First-principles data

Crystal & Space group & experiment & Functional & Bulk modulus [GPa] \\
\hline
cubic CeSn3 & Pm-3m, no. 221 & bulk modulus = 54 GPa & PBE+D3 & 67 \\
orthorhombic YCu2 & Imma, no. 74 & - & vdW-DF3-opt2 & 90 \\
CrOCl & Pmmn & bulk modulus = 29 GPa (orthorhombic FeOCl-type layered ambient phase, single crystal, single-crystal x-ray diffraction in diamond anvil cell) & PBEsol & 26 \\
ReB4 & P63/mmc & - & PBE & 310 \\
monoclinic B4C & Cm, no. 8 & B4C (R-3m): bulk modulus = 241 GPa (polycrystal, 295 K, ultrasonic pulse-echo overlap) & vdW-DF2 & 226 \\
InSb & - & bulk modulus = 47 GPa (zincblende) & vdW-DF3-opt2 & 40 \\
1T-VSe2 & P-3m1 & bulk modulus = 46.5 GPa (1T trigonal, 300 K, high-pressure powder x-ray diffraction) & rVV10, Reuss's bound, as under hydrostatic pressure & 36 \\
cubic SrTiO3 & Pm-3m & bulk modulus = 173.3 GPa (cubic perovskite) & r²SCAN0 & 206 \\